DFT results

At the DFT-r2SCAN level, plutonium iridium germanide (Pu<sub>2</sub>Ir<sub>3</sub>Ge) (R-3m, No. 166) shows a formation energy of -0.8 eV/atom.

According to DFT-r2SCAN, hcp silver has a formation energy of 0.0 eV/atom.

According to DFT-r2SCAN, Ca2LaN (I4/mmm) (remark: the magnetic order is undecided) has a magnetic moment of 0.0 μB/atom.

According to Boltzmann equation in PET-MAD, on a structure that the potential relaxed and DFT didn't, zinc sulfide (F-43m, No. 216) (temperature: 300) has a share of the lattice thermal conductivity that is tunnelling between modes at 300 K by the Boltzmann equation in a learned potential of 1.19 %, a share of the heat-carrying phonons' scattering that is by four-phonon collisions at 300 K by the Boltzmann equation in a learned potential of 23.4 %, a free path beyond which half of the heat is carried at 300 K by the Boltzmann equation in a learned potential of 411.7 nm, a lattice thermal conductivity along a at 300 K by the Boltzmann equation in a learned potential of 44.33 W/(m K), a lattice thermal conductivity along b at 300 K by the Boltzmann equation in a learned potential of 44.33 W/(m K) and a lattice thermal conductivity along c at 300 K by the Boltzmann equation in a learned potential of 44.33 W/(m K). Measurements on it find a thermal conductivity of 27 W/(m K) (300 K) and a thermal conductivity of 27 W/(m K) (cubic, single crystal, undoped).

At the DFT-r2SCAN level, antiperovskite Ni<sub>3</sub>ZnC shows a formation energy of 0.0 eV/atom.

At the DFT-r2SCAN level, intermetallic Ca<sub>3</sub>Ni<sub>4</sub>Sn<sub>4</sub> (Immm, No. 71) shows a ratio of the second-greatest to the greatest of the three principal plasma energies of 0.86, a share of sunlight that a flat surface absorbs of 45 %, a transmittance of daylight through a film 10 nm thick of 37 %, a plasmonic quality −ε1/ε2 at 633 nm of 0.28, a reflectance at 633 nm of 53 % and a contrast of the reflectance between polarisations at 633 nm of 8 points.

At the HSEsol level, copper magnesium gallium selenide (CuMg<sub>2</sub>GaSe<sub>4</sub>) (I-42m, No. 121) shows a volume of 24 Å³/atom.

At the DFT-HSE06 level, CuPt-ordered InGaP<sub>2</sub> shows a theoretical least direct gap of 1.49 eV. Measurements on it find a band gap of 1.85 eV (CuPt-ordered, 298 K, ordered alloy, smallest gap observed).